Calculated properties

CuTiGe (I4/mmm); HSE; average volume per atom: 15 Å^3/atom
KGeTaO5 (C2/c); r²SCAN+D3(BJ)-ATM (remark: doubtful: it includes the strain energy of another functional's geometry); ΔHf: -2.5 eV per atom
rhombohedral Be3Zn2SeTe4 (R3m), under uniaxial strain of -2.25% in the [11-20] direction, other dimensions fixed; GGA-PBEsol (remark: without LO-TO splitting); ω_max(Γ): 531 cm^-1
tetragonal CaMg2Pd3 (P4/mmm); optPBE-vdW; minimum optical phonon frequency ω_min at the Γ point (imaginary modes negative): 74.36 cm^-1
hexagonal AuPt (P-6m2); HSE12s; average volume per atom: 20 Å^3/atom
La2PtSe (P4/mmm); MACE-MPA-0 (machine-learned potential); single-crystal elastic constant C44: 18.66 GPa; ν_VRH: 0.333; polycrystalline longitudinal elastic wave velocity vl: 3.480 km s⁻¹; isotropic aggregate VS: 1.741 km s⁻¹; θD from the mean sound velocity: 190.9 K
tetragonal WPt3 (P4/mmm); HSE; density of states within about 0.2 eV of the Fermi energy: 0.484 states/eV per atom; average Fermi velocity: 7.348 10⁵ m/s
tetragonal ordered In0.75Al0.25P (I-42m), biaxially strained by -2.4% in the (100) plane; HISS+SOC; computed Eg: 2.4 eV; vs experiment: In0.75Al0.25P (alloy, P63mc): band gap = 2.05 eV (nanostructure, 300 K, cathodoluminescence)